Simulation summary

| compound | symmetry | system | functional | remark | result | measured |
|---|---|---|---|---|---|---|
| Ca2PdO4 | Cmmm, No. 65 | - | HSE06 | - | calculated density 4.189 g/cm3; mean nearest-neighbour distance 2.117 angstrom; lattice parameter a 6.803 angstrom; lattice constant b 9.182 angstrom; c-axis lattice parameter 3.181 angstrom; mean bond length at the Ca site for 6-fold coordination 2.341 angstrom | - |
| ordered AgI0.25Cl0.25Br0.5 | I-4, No. 82 | - | WC | - | calculated VBM–CBM gap 0.98 eV | - |
| Mg5Pt3 | Cmmm | - | TM | - | calculated VBM–CBM gap 0.00 eV | - |
| WNbS4 | P-6m2, No. 187 | - | r2SCAN+D3(BJ) | - | lowest zone-center optical phonon frequency (negative if imaginary) 25.97 cm-1 | - |
| ordered In0.5Ga0.25Al0.25Sb0.5P0.5 | P1, No. 1 | - | HSE06 | doubtful: it includes the strain energy of another functional's geometry | ΔE_f -0.33 eV/atom | - |
| KAuC2 | P4_2/mmc, No. 131 | - | LDA | - | total (electronic + ionic) dielectric constant 9.6 | - |
| TiW2Nb3C3 | R3, No. 146 | - | PBEsol | - | ΔE_f -0.48 eV/atom | - |
| Y2BiSbSe6 | Pm, No. 6 | lattice parameters set to Y2BiSbS6 values | PBEsol | without LO-TO splitting | highest phonon wavenumber at q = 0 (without LO–TO splitting) 234 cm-1 | - |
| TiV2N | P4/nmm, No. 129 | - | r2SCAN | - | ΔE_f -1.00 eV/atom | - |
| Sr2CN2F2 | P-3m1, No. 164 | - | RPA@r2SCAN | - | ΔE_f -2.29 eV/atom | - |
| AgMg2AlSe4 | I-42m, No. 121 | - | PET-OMAD-S (machine-learned potential) | - | arithmetic mean of the Voigt and Reuss shear moduli 16.02 GPa; Young's modulus (Voigt–Reuss–Hill average) 43.55 GPa; elastic tensor component C11 66.35 GPa; elastic tensor component C12 45.91 GPa; elastic tensor component C13 44.28 GPa; elastic tensor component C33 63.23 GPa | - |
| LaCo3Pd2 | Cmmm, No. 65 | uniaxial [010] strain of -3% | r2SCAN+rVV10 | - | mean atomic volume 16.0 A^3/atom | - |
| Mg2NiN2 | C2/m, No. 12 | (001) in-plane biaxial strain of +1.5% | r2SCAN | without LO-TO splitting | highest phonon wavenumber at q = 0 (without LO–TO splitting) 736 cm-1 | - |
| MnPdPt2O6 | Cmmm, No. 65 | - | AM05 | not the ground state | density of states N(E) averaged over approximately E_F ± 0.4 eV 0.201 states/eV per atom; spin polarisation in the vicinity of the Fermi level 4.83 %; maximum site-projected spin moment 4.355 Bohr magnetons | - |
| Cu3AuI4 | P-43m, No. 215 | - | PET-OMAD-S+D3(BJ) (machine-learned potential) | - | bulk modulus K 55 GPa | - |
| MgMnSe2 | Cm, No. 8 | - | HSE06 | not the ground state | mean atomic volume 26.3 A^3/atom | - |
| Ga7P6As | R3m, No. 160 | - | HSE06 | - | calculated VBM–CBM gap 2.01 eV | - |
| chalcopyrite CuGaS2 | - | (001) in-plane biaxial strain of -1.5% | r2SCAN | - | mean atomic volume 18.4 A^3/atom | unstrained CuGaS2 (I-42d): volume = 18.75 Å³/atom (diffraction) |
| ordered Ba0.5Ca0.5S | R-3m, No. 166 | (0001) in-plane biaxial strain of +0.8% | PBEsol | - | mean atomic volume 27.1 A^3/atom | - |
| Hf2MoNi | P4/mmm | on the lattice of Hf2MoPd | MACE-MPA-0 (machine-learned potential) | without LO-TO splitting | highest phonon wavenumber at q = 0 (without LO–TO splitting) 189 cm-1 | - |
| ordered Rb0.25K0.75NaS | I4mm, No. 107 | shear strain of +3.6% between the [100] and [001] directions | r2SCAN | - | mean nearest-neighbour distance 2.930 angstrom; distance from sulfur to the closest atom in its first coordination shell 2.770 angstrom; maximum first-shell bond length around sulfur 3.470 angstrom | - |
| MgTi2Mo | P4/mmm | - | PET-OMat-S (machine-learned potential) | - | mean atomic volume 18.0 A^3/atom | - |
| ordered K0.5Na0.5ZnP | P-3m1, No. 164 | - | r2SCAN | - | ΔE_f -0.57 eV/atom | - |
| ordered GaAs0.5Sb0.5 | Pmm2, No. 25 | - | LDA | - | ΔE_f -0.21 eV/atom | - |